DFT results

| Formula | Symmetry | Case | Functional | Remark | Result | lab value |
|---|---|---|---|---|---|---|
| AgCu | P4/mmm | - | v2-sregTM | - | near-Fermi-level density of states (DOS, window half-width ≈ 0.2 eV) 0.282 states/eV per atom | - |
| Mn₃Pd₄ | C2/m | - | r²SCAN | not the ground state | mean distance between the manganese site and the 12 closest atoms 2.781 Å | - |
| BaMoV₂O₈ | P3̄m1 | - | r²SCAN | - | volume per atom 16.0 Å³/atom | - |
| Ta₂PdS₆ | C2/m | ε_biax = +1.5% in the (001) plane | TASK | - | computed bandgap energy 0.39 eV | Ta2PdS6 (C2/m): band gap = 0.82 eV (nanostructure, 3 layers) |
| V₄C₂GaSn | P6̄m2 | - | MACE-MPA-0 (machine-learned potential) | without LO-TO splitting | highest Γ-point phonon frequency 549 cm^-1 | - |
| Ti3SSe5 | Cm | on the lattice of Sn3SSe5 | HSE06+D3(BJ) | - | computed bandgap energy 0.82 eV | - |
| InAl₃N₃P | Cm | - | GGA-PBEsol | - | Debye temperature derived from elastic moduli 434.4 K | - |
| TaRu2CrN4 | R3m | - | GGA-PBEsol | - | near-Fermi-level density of states (DOS, window half-width ≈ 0.2 eV) 0.377 states/eV per atom; near-EF spin polarization 58.51 %; largest atomic spin magnetic moment 2.516 Bohr magnetons | - |
| Mg3Y3RhCuZn | P-62c | - | r²SCAN | - | computed bandgap energy 0.00 eV | - |
| ordered Hg₀.₇₅Mg₀.₂₅S | Amm2 | - | r²SCAN | - | volume per atom 25.2 Å³/atom | - |
| ordered In₀.₅Ga₀.₅P | P3m1 | - | r²SCAN | - | volume per atom 22.9 Å³/atom | - |
| YCd₂Ga₂ | I4/mmm | - | PET-OMat-S (machine-learned potential) | without LO-TO splitting | highest Γ-point phonon frequency 193 cm^-1 | - |